Simulation summary

According to DFT (PBE), Na4SnS4 [P-421c] (uniaxial strain ε = -2% along [110]) has a lattice parameter a of 7.872 Å, a c of 7.030 Å, a crystallographic density D_x of 2.584 g/cm^3, an average nearest-neighbor distance of 2.599 Å, a minimum distance from S to its nearest neighbors of 2.427 Å and a longest S–X distance (X = first-shell neighbor) of 2.428 Å. In the lab, unstrained Na4SnS4 (P-421c) shows a = 7.842 Å (single crystal, 296 K, single-crystal X-ray diffraction). In the lab, unstrained Na4SnS4 (tetragonal, P-421c) shows a density of 2.637 g/cm³ (calculated from the measured cell, X-ray).

According to DFT (PBE), Pb3SeTe2 [P-3m1] has a lattice parameter a of 4.560 Å, a c of 11.17 Å, a crystallographic density D_x of 7.892 g/cm^3 and an average nearest-neighbor distance of 3.202 Å.

At the DFT (PBEsol) level, CoCu2 [I4/mmm] shows a lattice parameter a of 2.452 Å, a c of 11.02 Å, a crystallographic density D_x of 9.329 g/cm^3, an average nearest-neighbor distance of 2.452 Å, a minimum distance from Co to its nearest neighbors of 2.452 Å and a longest Co–X distance (X = first-shell neighbor) of 2.515 Å.

According to PBE+D3(BJ), Bi2Te3 [R-3m] (under biaxial strain of -1.6% in the (0001) plane) has a lattice parameter a of 4.323 Å, a c of 30.75 Å, a crystallographic density D_x of 8.017 g/cm^3, an average nearest-neighbor distance of 3.091 Å, a minimum distance from Te to its nearest neighbors of 3.057 Å and a longest Te–X distance (X = first-shell neighbor) of 3.230 Å. As measured, unstrained Bi2Te3 (R-3m) has a = 4.383, c = 30.487 Å (293 K, maximum-melting composition, slightly Bi-rich). As measured, unstrained Bi2Te3 (tetradymite, R-3m) has a density of 7.73 g/cm³.

At the DFT (PBE) level, TiCrSn [Pnma] shows a lattice parameter a of 7.877 Å, a b-axis lattice constant of 3.161 Å and a c of 8.303 Å.

At the DFT (PBE) level, CuCo4AlSe8 [F-43m] shows a lattice parameter a of 10.14 Å, a crystallographic density D_x of 6.108 g/cm^3 and an average nearest-neighbor distance of 2.396 Å.

At the DFT (PBE) level, Sc6Co7Al16 [Fm-3m] shows a lattice parameter a of 12.06 Å.

At the DFT (PBE) level, HfO2 [P6422] (at 1 GPa) (remark: doubtful: the cell's symmetry or starting geometry may have kept it from a lower structure) shows a lattice parameter a of 6.138 Å, a c of 6.763 Å, a crystallographic density D_x of 4.751 g/cm^3, an average nearest-neighbor distance of 1.944 Å, a minimum distance from Hf to its nearest neighbors of 1.944 Å and a longest Hf–X distance (X = first-shell neighbor) of 1.944 Å. Measurements on HfO2 (phase not stated) at ambient pressure find a density of 10.108 g/cm³ (X-ray diffraction).

According to DFT (r2SCAN), MoRu2Ir2Al4 [P3m1] (uniaxial strain ε = -1.5% along [0001]) has a lattice parameter a of 4.112 Å, a c of 10.32 Å, a crystallographic density D_x of 8.684 g/cm^3, an average nearest-neighbor distance of 2.488 Å, a minimum distance from Mo to its nearest neighbors of 2.499 Å and a longest Mo–X distance (X = first-shell neighbor) of 2.654 Å.

At the DFT (r2SCAN) level, C14 YOs2 (under biaxial strain of -4.5% in the (0001) plane) shows a lattice parameter a of 5.030 Å, a c of 9.335 Å, a crystallographic density D_x of 15.24 g/cm^3, an average nearest-neighbor distance of 2.685 Å, a minimum distance from Os to its nearest neighbors of 2.467 Å and a longest Os–X distance (X = first-shell neighbor) of 2.763 Å. In the lab, unstrained YOs2 (MgZn2 type (C14), P63/mmc) shows a = 5.307, c = 8.786 Å.

At the DFT (r2SCAN) level, ZrNb3Al2C2 [P3m1] shows a lattice parameter a of 3.147 Å, a c of 14.12 Å, a crystallographic density D_x of 6.139 g/cm^3, an average nearest-neighbor distance of 2.371 Å, a minimum distance from Al to its nearest neighbors of 2.868 Å and a longest Al–X distance (X = first-shell neighbor) of 3.147 Å.

At the DFT (PBEsol) level, HfZrSi2O8 [I-4] shows a lattice parameter a of 4.728 Å, a c of 10.44 Å, a crystallographic density D_x of 6.463 g/cm^3, an average nearest-neighbor distance of 1.738 Å, a minimum distance from Si to its nearest neighbors of 1.658 Å and a longest Si–X distance (X = first-shell neighbor) of 1.659 Å.

According to DFT (PBE), Tb3Al [Pm-3m] (-2% uniaxial strain along [111]) has a lattice parameter a of 4.720 Å, a crystallographic density D_x of 7.960 g/cm^3, an average nearest-neighbor distance of 3.311 Å, a minimum distance from Al to its nearest neighbors of 3.311 Å, a longest Al–X distance (X = first-shell neighbor) of 3.363 Å and an avg. transverse strain ε_T of 0.371 %.

At the DFT (PBE) level, L10 PtPd [P4/mmm] (+0.75% biaxial strain in the (001) plane) shows a lattice parameter a of 2.814 Å, a c of 3.903 Å, a crystallographic density D_x of 16.19 g/cm^3, an average nearest-neighbor distance of 2.787 Å, a minimum distance from Pt to its nearest neighbors of 2.787 Å and a longest Pt–X distance (X = first-shell neighbor) of 2.814 Å.

At the PBE+D3(BJ) level, ReSSe [P-1] (under biaxial strain of -1% in the (001) plane) shows a lattice parameter a of 6.398 Å, a b-axis lattice constant of 6.498 Å, a c of 6.985 Å, a crystallographic density D_x of 8.737 g/cm^3, an average nearest-neighbor distance of 2.410 Å and a minimum distance from Se to its nearest neighbors of 2.472 Å.

According to DFT (PBE), Ag5CuSn2 [Pmm2] (under biaxial strain of -1% in the (100) plane) has a lattice parameter a of 4.849 Å, a b-axis lattice constant of 5.865 Å, a c of 5.215 Å, a crystallographic density D_x of 9.407 g/cm^3, an average nearest-neighbor distance of 2.899 Å and a minimum distance from Ag to its nearest neighbors of 2.861 Å.

At the PBE+U level, MnZnTiO4 [P4122] shows a lattice parameter a of 6.149 Å and a c of 8.576 Å.

According to DFT (PBE), AuTe2Cl [Cmcm] (at 2 GPa) has a lattice parameter a of 4.080 Å, a b-axis lattice constant of 12.03 Å, a c of 8.673 Å, a crystallographic density D_x of 7.606 g/cm^3, an average nearest-neighbor distance of 2.790 Å and a minimum distance from Te to its nearest neighbors of 2.701 Å. Experimentally, AuTe2Cl (Cmcm) has a = 4.02, b = 11.867, c = 8.773 Å (diffraction, on the paper's own axes).

According to DFT (PBEsol), Si2GeSn [R3m] (under biaxial strain of -2.4% in the (0001) plane) has a lattice parameter a of 3.966 Å, a c of 20.36 Å, a crystallographic density D_x of 4.445 g/cm^3, an average nearest-neighbor distance of 2.426 Å, a minimum distance from Sn to its nearest neighbors of 2.539 Å and a longest Sn–X distance (X = first-shell neighbor) of 2.587 Å.

At the DFT (PBEsol) level, Na5LiSe6 [P-62m] (at 6 GPa) shows a lattice parameter a of 7.391 Å, a c of 5.255 Å, a crystallographic density D_x of 3.979 g/cm^3, an average nearest-neighbor distance of 2.639 Å, a minimum distance from Se to its nearest neighbors of 2.485 Å and a longest Se–X distance (X = first-shell neighbor) of 2.849 Å.

At the DFT (PBEsol) level, Ta2O5 [Pmm2] (-1.2% uniaxial strain along [010]) shows a lattice parameter a of 3.827 Å, a b-axis lattice constant of 7.219 Å, a c of 6.215 Å, a crystallographic density D_x of 8.548 g/cm^3, an average nearest-neighbor distance of 1.929 Å and a minimum distance from O to its nearest neighbors of 1.918 Å. Measurements on unstrained Ta2O5 (phase not stated) find a density of 8.2 g/cm³ (printed as specific gravity).

According to DFT (PBE), La3YO6 [P3m1] (uniaxial strain ε = -3% along [1-100]) has a lattice parameter a of 3.820 Å, a c of 12.32 Å, a crystallographic density D_x of 6.255 g/cm^3, an average nearest-neighbor distance of 2.351 Å, a minimum distance from La to its nearest neighbors of 2.324 Å and a longest La–X distance (X = first-shell neighbor) of 2.739 Å.

According to DFT (PBE), ZrWO2 [P-6] (under 2 GPa) has a lattice parameter a of 4.933 Å, a c of 6.829 Å, a crystallographic density D_x of 10.63 g/cm^3, an average nearest-neighbor distance of 2.160 Å, a minimum distance from W to its nearest neighbors of 2.226 Å and a longest W–X distance (X = first-shell neighbor) of 2.277 Å.

According to PBE+D3(BJ), TiSn2Se6 [R-3] (under biaxial strain of -1% in the (0001) plane) has a lattice parameter a of 6.510 Å, a c of 17.46 Å, a crystallographic density D_x of 5.902 g/cm^3, an average nearest-neighbor distance of 2.611 Å, a minimum distance from Sn to its nearest neighbors of 2.717 Å and a longest Sn–X distance (X = first-shell neighbor) of 2.718 Å.

According to DFT (PBE), a freestanding sheet of ZrSSe has a lattice parameter a of 3.741 Å, an average nearest-neighbor distance of 2.616 Å and a separation of the outermost nuclei along the surface normal of 3.030 Å.

At the PBE+D3(BJ) level, AsPN2Cl4 [Cm] (uniaxial strain ε = +1.5% along [010]) shows a lattice parameter a of 6.672 Å, a b-axis lattice constant of 11.67 Å, a c of 4.967 Å, a crystallographic density D_x of 2.369 g/cm^3, an average nearest-neighbor distance of 1.860 Å and a minimum distance from As to its nearest neighbors of 1.743 Å.

According to DFT (r2SCAN), ScTiN2 [P4/mmm] (under 5 GPa) has a lattice parameter a of 3.071 Å, a c of 4.329 Å, a crystallographic density D_x of 4.914 g/cm^3, an average nearest-neighbor distance of 2.165 Å, a minimum distance from Ti to its nearest neighbors of 2.165 Å and a longest Ti–X distance (X = first-shell neighbor) of 2.172 Å.

According to DFT (PBEsol), TiSiO4 [Cmmm] (+1.5% biaxial strain in the (001) plane) has a lattice parameter a of 6.332 Å, a b-axis lattice constant of 6.389 Å, a c of 2.763 Å, a crystallographic density D_x of 4.158 g/cm^3, an average nearest-neighbor distance of 1.836 Å and a minimum distance from O to its nearest neighbors of 1.805 Å.

At the PBE+D3(BJ) level, SbVAs2F2 [P-6m2] (under biaxial strain of -3% in the (0001) plane) shows a lattice parameter a of 2.909 Å, a c of 12.90 Å, a crystallographic density D_x of 6.330 g/cm^3, an average nearest-neighbor distance of 2.502 Å, a minimum distance from F to its nearest neighbors of 2.411 Å and a longest F–X distance (X = first-shell neighbor) of 2.411 Å.

At the DFT (PBEsol) level, ZrTi7Si8 [Amm2] shows a lattice parameter a of 3.637 Å, a b-axis lattice constant of 14.97 Å, a c of 8.654 Å, a crystallographic density D_x of 4.589 g/cm^3 and an average nearest-neighbor distance of 2.594 Å.

At the DFT (LDA) level, Sr2MnO4 [I4/mmm] shows a lattice parameter a of 3.710 Å, a c of 12.34 Å, a crystallographic density D_x of 5.755 g/cm^3, an average nearest-neighbor distance of 2.047 Å, a minimum distance from O to its nearest neighbors of 1.855 Å and a longest O–X distance (X = first-shell neighbor) of 1.929 Å. In the lab, it shows a = 3.79, c = 12.43 Å (K2MgF4 type).

At the DFT (PBE) level, NiSi2 [Fm-3m] (under biaxial strain of -1% in the (111) plane) shows a lattice parameter a of 5.424 Å, a crystallographic density D_x of 4.783 g/cm^3, an average nearest-neighbor distance of 2.344 Å, a minimum distance from Ni to its nearest neighbors of 2.344 Å, a longest Ni–X distance (X = first-shell neighbor) of 2.362 Å and a strain along the (111) plane normal of 0.911 %. Measurements on unstrained NiSi2 (Fm-3m) find a density of 4.83 g/cm³. Measurements on unstrained NiSi2 (cubic, Fm-3m) find a = 5.416 Å.